crystal  space group  system  theory  remark  result  lab value
MnRuAs  P-62m  -  r2SCAN+SOC  -  manganese orbital moment m_orb for S ∥ c 0.021 μB; ruthenium orbital moment m_orb for S ∥ c 0.007 μB; Mn orbital moment for magnetization along the a axis 0.024 μB  -
Na2CrPuS4  P2/m  -  r2SCAN  -  average Bader volume of Na 9.2 Å³; average Bader volume of Cr 10.9 Å³; average Bader volume of Pu 19.3 Å³; average Bader volume of S 29.4 Å³  -
CuAlSe2 (101)/ZnGeP2 (101) junction, lattice match 2  -  -  r2SCAN+rVV10  -  interfacial dipole 0.05 eV  -
hexagonal perovskite barium nickel trioxide  -  La at the Ba position (La_Ba), in the growth that favours it most  r2SCAN with HSE06 band edges  further charges may be stable  formation energy in the +1 charge state with the Fermi level at the valence band maximum -1.34 eV  -
Cs2TcBr6  Fm-3m  -  r2SCAN+SOC  -  technetium orbital moment m_orb for S ∥ c 0.031 μB; bromine orbital moment m_orb for S ∥ c 0.003 μB; Tc orbital moment for magnetization along the a axis 0.031 μB; Br orbital moment for magnetization along the a axis 0.003 μB  -
Ga2Al2As2O9  Pbam  at 600 K  r2SCAN  -  lattice contribution to the thermal conductivity along c within one grain of size 100 nm 3.6 W/mK  -
epsilon-silver vanadium oxide  -  F at the O position (F_O), site 4i at 0.18 0 0.02, in equilibrium with the phases into which the crystal would decompose  r2SCAN with HSE06 band edges  further charges may be stable  formation energy in the 0 charge state with the Fermi level at the valence band maximum 0.37 eV  -
CaFeO3 (calcium ferrate(IV))  Imma  -  r2SCAN  -  magnetic transition temperature (MFA) 680 K; Curie-Weiss temperature θCW 679 K  -
Na4UPu3S8  R-3m  -  r2SCAN  -  average Bader volume of Na 9.6 Å³; average Bader volume of U 20.9 Å³; average Bader volume of Pu 20.7 Å³; average Bader volume of S 32.7 Å³  -
Y3Zn2In  P4/mmm  -  r2SCAN  -  bare plasma frequency ωpl 3.31 eV; Fermi velocity vF (rms) 3.94 ×10⁵ m/s; ρ·λ 20.2 ×10⁻¹⁶ Ω m²; plasma frequency along the direction where it is lowest 2.70 eV; ħω_p (max) 3.57 eV; product of bulk resistivity and mean free path (ρ0λ) along the optimal axis 17.9 ×10⁻¹⁶ Ω m²  -
NiIrBi6  C2/m  193Ir Mössbauer spectrum  r2SCAN+rVV10  -  quadrupole splitting (QS) at the Ir site 0.45 mm/s; Vzz(Ir) 2.54 ×10²¹ V/m²; EFG asymmetry parameter η at the Ir site 0.98  -
Ba3Ti2O7  Fmm2  Ti self-interstitial (Ti_i), in the growth that favours it most  r2SCAN with HSE06 band edges  further charges may be stable  formation energy in the +4 charge state with the Fermi level at the valence band maximum -10.30 eV  -
ScAs on InGaAs2(001)  -  -  r2SCAN with HSE06 band edges  this method failed a lab check: a barrier's change between two contacts on one III–V crystal; this method failed a lab check: a barrier's change between two nitrides or other such compounds on Si or Ge  barrier height ΦBn -0.17 eV; barrier height ΦBp 0.69 eV  -
As2Se3  P-3m1  -  r2SCAN+SOC  The undoped crystal's own electrons and holes change the coefficient by 10 μV/K or more up to 10¹⁸ per cm³ at 600 K and up to 10¹⁹ at 900 K, and the second set's often at heavier doping and lower temperature too. Those values, of which some even have their sign reversed, hang on the gap, and on giving electrons and holes the same relaxation time. r2SCAN usually makes a gap too narrow. HSE06 gives these bands a gap of 0.83 eV  σaa/τ at zero doping and T = 300 K 3.1e-05 ×10¹⁸ per Ω m s; σcc/τ at zero doping and T = 300 K 1.2e-05 ×10¹⁸ per Ω m s  -
BaAg2TiO4  I222  -  r2SCAN  -  root-mean-square displacement of titanium atoms along a at 298 K 0.092 Å; Ti rms displacement from equilibrium along b, ⟨u_b²⟩^(1/2), at 298 K 0.100 Å; root-mean-square displacement of titanium along the c axis at 298 K 0.086 Å; root-mean-square displacement of oxygen atoms along a at 298 K 0.115 Å; O rms displacement from equilibrium along b, ⟨u_b²⟩^(1/2), at 298 K 0.126 Å; root-mean-square displacement of oxygen along the c axis at 298 K 0.130 Å  -
BaNiIrSi2  I-4m2  -  r2SCAN  -  Vzz(Ir) 3.04 ×10²¹ V/m²; EFG asymmetry parameter η at the Ir site 0.00; Ir quadrupolar coupling magnitude 60.0 MHz; highest pure quadrupole resonance frequency of iridium 30.0 MHz  -
Ba2YInTe5  Cmc21  -  MS2  -  computed band gap 0.96 eV  band gap 1.36 eV (powder, diffuse reflectance)
BiOI monolayer supported on Bi (01-12)  -  -  r2SCAN+rVV10  -  height of the monolayer above the substrate surface 3.599 Å  -
Mg3CoPd12  P4/mmm  -  r2SCAN  -  average Bader volume of Mg 5.3 Å³; average Bader volume of Co 11.1 Å³; average Bader volume of Pd 17.7 Å³  -
Sc2N  R-3m  -  r2SCAN  -  N(EF) 0.54 per eV per atom; unrenormalised electronic heat capacity coefficient 3.81 mJ/(mol K²)  -
CoIr3  P4/mmm  -  r2SCAN  -  Vzz(Co) -0.66 ×10²¹ V/m²; Co quadrupolar coupling magnitude 6.69 MHz; highest pure quadrupole resonance frequency of cobalt 1.43 MHz  -
chalcopyrite AgGaS2  I-42d  on the r2SCAN structure  evGW0  -  computed min. direct gap 2.77 eV  band gap 2.67 eV (powder, UV-visible diffuse reflectance)
Sc6IrIn5  Immm  -  r2SCAN  -  universal anisotropy index A^U 2.8  -
Bi3SeS3  P21/m  electron carriers  HSE06+SOC  -  Seebeck coefficient α for a doping density of 1e+20/cm³ at 900 K -9 μV/K; Seebeck coefficient α for a doping density of 1e+21/cm³ at 900 K -4 μV/K  -
SrCa3Hf4O12  Pm  hole-type charge carriers  HSE06+SOC  -  maximum power factor per unit relaxation time (PF/τ) at 900 K 28 ×10¹⁰ W/(m K² s)  -
2H-MoS2  P63/mmc  P on S's site next to Ta on Mo's site  HSE06  -  Eb (positive means attraction) for P_S′ + Ta_Mo′ + 2 h⁺ ⇌ (P_S–Ta_Mo)^{×} -0.13 eV; Eb (positive means attraction) for P_S′ + Ta_Mo′ + h⁺ ⇌ (P_S–Ta_Mo)′ -0.24 eV  -
LaAuAl2  Cmcm  -  r2SCAN  -  Au quadrupolar coupling magnitude 92.3 MHz; highest pure quadrupole resonance frequency of gold 52.6 MHz  -
NiPd2  Immm  -  r2SCAN  -  distance to the convex hull 34 meV atom⁻¹; cohesive energy of the solid 4.27 eV/atom; N(EF) 0.79 per eV per atom; unrenormalised electronic heat capacity coefficient 5.61 mJ/(mol K²)  -
K2HgPu3O12  P-1  -  r2SCAN  -  total ms (with SOC) 1.86 μB per formula unit  -
LaPtIn  Pnma  -  r2SCAN  -  Vzz(Pt) 32.7 ×10²¹ V/m²; EFG asymmetry parameter η at the Pt site 0.09  -
Sc2CoP  Amm2  -  r2SCAN+SOC  -  cobalt orbital moment m_orb for S ∥ c 0.057 μB  -
CrSnSeF2  P4/mmm  -  r2SCAN  -  daylight transmittance of a 10 nm film 36 %  -